First-principles data

## sodium lithium tantalum oxide NaLi2Ta3O6 (Cm, monoclinic)
r²SCAN results
harmonic mean of the directional hole effective masses: 0.727 m₀

## L12 CoPt3, (001)-plane biaxial strain: -1.5%
GGA-PBEsol results
remark: without LO-TO splitting
highest phonon wavenumber at q = 0 (without LO–TO splitting): 215 cm^-1

## Zn2TeSe (P-4m2)
AM05 results
volume: 25 Å3/atom

## lithium silver gallium sulfide LiAgGa2S4 (I-42m, tetragonal)
PET-OMat-S (machine-learned potential) results
formation energy: -0.8 eV atom⁻¹

## potassium aluminum oxide KAlO2 (P6_3/mmc, hexagonal)
r2SCAN+D3(BJ)-ATM results
formation energy: -2.7 eV atom⁻¹
experiment: KAlO2 (Pbca): formation enthalpy -1141 kJ/mol (298 K)

## Sc-Pt-Cd compound ScPt2Cd (I-4m2, tetragonal)
MACE-MPA-0 (machine-learned potential) results
G_VRH: 47.10 GPa
Hill Young's modulus E_H: 127.2 GPa
elastic stiffness coefficient c11: 185.1 GPa
elastic stiffness coefficient c12: 137.9 GPa
elastic stiffness coefficient c13: 109.0 GPa
elastic stiffness coefficient c33: 192.8 GPa

## HfZrMn2Fe2P4 (C222, orthorhombic)
GGA-PBEsol results
volume: 13 Å3/atom

## hafnium titanium selenide HfTi4Se10 (P-3m1, trigonal), keeping the HfZr4Se10 lattice
r2SCAN+rVV10 results
computed band-gap energy: 0.2 eV

## InAl3SbAs3 (P3m1, trigonal), (10-10)-plane biaxial strain: -3%
r2SCAN+SOC results
strain energy per atom: 20.22 meV atom⁻¹
average in-plane normal stress (+ tensile, − compressive): -4.289 GPa

## BiSb3SeTe5 (R3m, rhombohedral)
HSE06+D3(BJ) results
computed smallest direct gap: 0.433 eV
harmonic mean of the directional hole effective masses: 0.136 m₀

## SnPbGe2Te6 (P312, trigonal)
HSE results
average DOS within approximately ±0.4 eV of the Fermi level: 0.227 states/eV per atom

## Al5P2As3 (Cm, monoclinic)
HSE results
computed smallest direct gap: 2.524 eV
harmonic mean of the directional hole effective masses: 0.319 m₀

## lanthanum lutetium sulfide La3LuS4 (Cmmm, orthorhombic)
GGA-PBEsol results
ρ(300 K): 19 micro-ohm cm

## Sr-Au-Bi compound SrAuBi (P-6m2, hexagonal)
GGA-PBEsol results
volume: 30 Å3/atom
experiment: SrAuBi (P63/mmc): volume 28.80 Å³/atom (diffraction)

## potassium iodide KI2 (R-3m, rhombohedral)
DD-r2SCANH results
computed band-gap energy: 2.9 eV

## barium bismuth oxide BaBi2O4 (Cmcm, orthorhombic)
MACE-MPA-0 (machine-learned potential) results
remark: without LO-TO splitting
highest phonon wavenumber at q = 0 (without LO–TO splitting): 481 cm^-1

## chalcopyrite AgGaTe2, (110)-plane biaxial strain: -1.5%
r²SCAN results
volume: 30 Å3/atom
experiment: unstrained AgGaTe2 (I-42d): volume 29.51 Å³/atom (diffraction)

## zinc zirconium fluoride ZnZrF6 (R-3, rhombohedral), ε_[0001] = -1.6%, uniaxial
HSE results
computed smallest direct gap: 8.755 eV

## Pd3Rh (Pm-3m)
GGA-PBEsol results
remark: doubtful
average Fermi velocity: 2.612 10⁵ m/s

## calcium palladium silver phosphide Ca2PdAgP2 (P-6m2, hexagonal)
r²SCAN results
phonon-limited basal-plane resistivity at 300 K: 11.25 micro-ohm cm
EPC constant λ: 0.253
mean free path of electrons at 300 K: 16.57 nm

## Ti3HfC3N (Amm2)
SevenNet-l3i5 (machine-learned potential) results
remark: without LO-TO splitting
highest phonon wavenumber at q = 0 (without LO–TO splitting): 753 cm^-1

## Ca2ScNbO6 (R-3), on the lattice of Sr2ScNbO6
HSE results
remark: without LO-TO splitting
highest phonon wavenumber at q = 0 (without LO–TO splitting): 776 cm^-1

## hafnium ruthenium nitride Hf2RuN3 (I4/mmm, tetragonal)
GGA-PBEsol results
remark: without LO-TO splitting
highest phonon wavenumber at q = 0 (without LO–TO splitting): 736 cm^-1

## Ni-Sn compound Ni3Sn (I4/mmm, tetragonal)
HSE results
remark: without LO-TO splitting
highest phonon wavenumber at q = 0 (without LO–TO splitting): 261 cm^-1